| Formula | Symmetry | System | Theory | Computed smallest direct gap [eV] | measured |
|---|---|---|---|---|---|
| hexagonal CdTe | - | - | r2SCAN meta-GGA | 1.201 | CdTe (wurtzite, P63mc): band gap 1.53 eV (nanostructure, micro-photoluminescence) |
| Cd3TeS2 | Cmc21 | +1.2% uniaxial strain along [100] | r2SCAN meta-GGA | 1.406 | - |
| ScB7N8 | Cm | ε_[010] = +2%, uniaxial | DFT-LDA | 1.379 | - |
| SrAs2O6 | P-31m | on the lattice of CaAs2O6 | GW (G0W0 from PBE) | 6.228 | - |
| ordered PbHf0.5Ti0.5O3 | R3m | - | DFT (PBEsol) | 2.678 | - |
| AlB3N4 | Pmm2 | under an applied pressure of 1.5 GPa | DFT-LDA | 2.733 | - |
| In3Al5Sb8 | Cm | +3% biaxial strain in the (010) plane | r2SCAN meta-GGA | 0.683 | - |
| ordered ZnS0.5Se0.5 | P3m1 | - | DFT (PBE) | 1.400 | - |
| Hg2Cd4Se5Te | P3m1 | - | HSE06 hybrid DFT | 0.214 | - |
| Ga2CS | P3m1 | - | r2SCAN meta-GGA | 1.668 | - |
| scheelite-type NaReO4 | - | - | PBEsol0 | 5.928 | - |
| AlB5N6 | P31m | - | r2SCAN meta-GGA | 5.706 | - |
| ordered Mg0.5Zn0.5Se | R-3m | ε_[0001] = +2%, uniaxial | r2SCAN meta-GGA | 1.159 | - |
| wurtzite LiCl | - | - | r2SCAN meta-GGA | 6.641 | LiCl (NaCl structure, Fm-3m): band gap 9.4 eV |
| TiGe | F-43m | - | rSCAN | 0.453 | - |
| OsSbSe | P21/c | biaxially strained by +2.4% in the (001) plane, cell otherwise fixed | mBJ | 1.333 | - |